With LDA, we obtain for Cd₅Hg₂Te₇ (space group R3m) (remark: doubtful: it includes the strain energy of another functional's geometry) a formation enthalpy of -0.22 eV atom⁻¹.

With SevenNet-l3i5 (machine-learned potential), we obtain for Pt₂RhCoAl₄ (space group Cmmm) a V/N of 13.7 Å3/atom.

With PBEsol+DMFT, we obtain for CaCoNiGe2 (space group I-4m2) (-2% biaxial strain in the (001) plane) a calculated VBM–CBM gap of 0.00 eV.

Calculations on monoclinic HfO₂ (space group P2₁/c) ((001) in-plane biaxial strain of -1.5%) with PBEsol yield a lowest Γ-point phonon frequency excluding acoustic modes (imaginary reported as negative) of 95.89 cm^-1, an orientationally averaged electronic relative permittivity εr,∞ of 4.892 and a direction-averaged n(0) of 2.212. In experiments on HfO2 (monoclinic, P21/c), the refractive index is 1.88 (film, at 630 nm, sputtered 120 min, 410 nm thick, spectrophotometry). In experiments on unstrained HfO2 (phase not stated), the electronic permittivity is 4 (refractive index squared).

With TM, we obtain for Pd₃Sn₇ (space group Im-3m) a V/N of 21.9 Å3/atom.

With TASK, we obtain for CdI₃ (space group C2) a calculated Eg^dir of 2.599 eV.

Calculations on ordered Zn₀.₂Cd₀.₈Se (space group I-4) with PET-OMAD-S (machine-learned potential) (remark: without LO-TO splitting) yield a maximum zone-center phonon frequency (no LO-TO splitting) of 205 cm^-1.

Calculations on Ba₃MoN₃ (space group Cmcm) with PBEsol yield a DOS near EF (about ±0.4 eV) of 0.384 states/eV per atom.

Calculations on In₂Al₂STe₃ (space group P3m1) with LDA yield a calculated Eg^dir of 0.447 eV.

Calculations on Ni3AlZn2Ga (space group C2/m) (-0.8% biaxial strain in the (010) plane) with r²SCAN yield a distance from Zn to its farthest first-shell neighbor of 2.450 Å and a relative change in the (010) interplanar spacing of 0.574 %.

Calculations on VSn₂PtS₈ (space group P-3m1) (in the ferromagnetic phase) with LDA yield a calculated VBM–CBM gap of 0.00 eV.

With r²SCAN+D3(BJ), we obtain for C₁₄H₈S₂ (space group P2₁/c) (remark: doubtful: the cell isn't fully relaxed) a calculated VBM–CBM gap of 2.75 eV.

With r²SCAN, we obtain for NbWFe₂Co₈ (space group P-4m2) a net magnetic moment μ of 1.41 μ_B/atom.

With vdW-DF-C09, we obtain for K₃LuH₂F₄ (space group C2/m) a calculated VBM–CBM gap of 4.23 eV.

Calculations on C40 CrSi₂ (space group P6₂22) ((0001) in-plane biaxial strain of -1.5%) with HSE06 yield a V/N of 11.2 Å3/atom. As measured, unstrained CrSi2 (P6422) has a volume of 12.02 Å³/atom (diffraction).

Calculations on YSc2InP (space group P4/mmm) with r²SCAN yield a V/N of 25.2 Å3/atom.